Calculated properties

When rock-salt CaS in Fm-3m (-1.6% biaxial strain in the (111) plane) is calculated with PBE0@PBE, the calculated direct band gap is 4.996 eV. Measurements on unstrained CaS (Fm-3m) find a smallest direct gap of 5.34 eV.